Simulation summary

At the r2SCAN+rVV10 level, MgHgSn2As4 (space group I-4, no. 82) shows a ΔEf of -0.22 eV per atom.
According to r2SCAN+U, Li3CrO4 (space group Pmn21) has a theoretical density of 2.73 g cm⁻³ and a formation energy with respect to competing phases of -39 meV atom⁻¹.
At the DFT (r2SCAN) level, ErNiGeSi2 (space group Cmmm, no. 65) shows a modulus of rigidity of 81 GPa and a Young's modulus of 199 GPa.
At the DFT (r2SCAN) level, FeRh5Al6 (space group Immm, no. 71) shows a compression modulus of 202 GPa.
At the hybrid DFT (HSE06) level, Ca3Tc2O7 (space group Cmc2_1, no. 36) shows a total magnetic moment per atom of 0.00 μ_B/atom.
At the r2SCAN+rVV10 level, HfSe2S (space group P2_1/m, no. 11) shows a ΔEf of -1.27 eV per atom.
At the DFT (r2SCAN) level, MnNi4(100) (space group Cmmm, no. 65) shows a γ_surf of 2.55 J m⁻².
According to spin-polarised G0W0@r2SCAN, Ruddlesden-Popper Sr3Fe2O6 (space group I4/mmm, no. 139) (start: r²SCAN) has an E(lowest empty d) − E_CBM (G0W0, r2SCAN starting point) of 0.00 eV.
At the DFT (r2SCAN) level, PdF2-type MgF2 shows a modulus of rigidity of 63 GPa and a Young's modulus of 160 GPa. In experiments on MgF2 (P42/mnm), the shear modulus is 53.9 GPa and the Young's modulus is 142 GPa (polycrystal, 293 K, hot pressed).
At the DFT (r2SCAN) level, FeGa2Se4 (space group P-42m, no. 111) shows a modulus of rigidity of 26 GPa and a Young's modulus of 67 GPa.
According to DFT (r2SCAN), Fe4Ni15Zn (space group P4/mmm) has a modulus of rigidity of 103 GPa and a Young's modulus of 265 GPa.
At the r2SCAN+rVV10 level, LaAuSb2 (space group P4/nmm, no. 129) (treated as non-magnetic) shows a V/N of 26.1 Å³/atom. Experiment gives LaAuSb2 (P4/nmm) a volume of 25.66 Å³/atom (diffraction).
According to r2SCAN+rVV10, MgZn3S4 (space group P-43m, no. 215) has a theoretical density of 3.60 g cm⁻³, a formation energy with respect to competing phases of 27 meV atom⁻¹ and a cohesive energy of the solid of 3.52 eV per atom.
According to hybrid DFT (HSE06), LiBaAgAs2 (space group I-4m2, no. 119) has a calculated energy gap of 0.00 eV.
At the r2SCAN+rVV10 level, Gd2IrHg(110) (space group Fm-3m, no. 225) shows a γ_surf of 1.12 J m⁻².
According to DFT (r2SCAN), Co3Al2Sn2(101) (space group Immm, no. 71) has a γ_surf of 1.27 J m⁻².
According to hybrid DFT (HSE06), LuSb3O9 (space group Cc) (remark: relaxed again to a b axis 7% longer than its try's) has a bulk modulus calculated with the HSE06 hybrid functional of 113 GPa, a shear modulus calculated with the HSE06 hybrid functional of 37 GPa and an elastic modulus E at the HSE06 level of 100 GPa.
According to DFT (r2SCAN), Y4Al4O11 (space group P1, no. 1) has a ΔEf of -3.46 eV per atom.
At the r2SCAN+rVV10 level, Sn3Se4(100) (space group Cmmm, no. 65) shows a γ_surf of 0.26 J m⁻².
At the DFT (r2SCAN) level, TiCoSi (space group Pnma, no. 62) shows a V/N of 12.9 Å³/atom.
According to r2SCAN+rVV10, NaAlS2 (space group I-42d, no. 122) has a V/N of 22.1 Å³/atom.
At the r2SCAN+DMFT at 600 K, paramagnetic level, Ba2AlCr2F11 (space group P32) shows a largest DMFT instantaneous on-site magnetic moment (z component) of 3.96 μB, a largest persistent on-site moment along one axis in the paramagnetic DMFT solution of 3.93 μB and a paramagnetic DFT+DMFT gap of 3.02 eV.
According to DFT (r2SCAN), Gd4Te7 (space group P-4m2, no. 115) (remark: the magnetic order is undecided) has a total magnetic moment per atom of 2.55 μ_B/atom.
According to r2SCAN+rVV10, trigonal Se(01-11) (space group P3_121, no. 152) has a γ_surf of 0.26 J m⁻². As measured, Se (P3121) has a mean surface energy of 0.291 J/m² (sessile drop).